CuNbO3 in C2/m, #12 was studied in HSE, where its lattice constant a equals 9.560 Å, its lattice constant b equals 8.548 Å, its lattice constant c equals 6.877 Å, its density equals 4.836 g/cm³, its mean distance to the nearest neighbour equals 1.838 Å and its β of the conventional cell equals 88.11 °. Experimentally, CuNbO3 (C2/m) has a = 9.499, b = 8.439, c = 6.768 Å (powder X-ray diffraction, on the paper's own axes).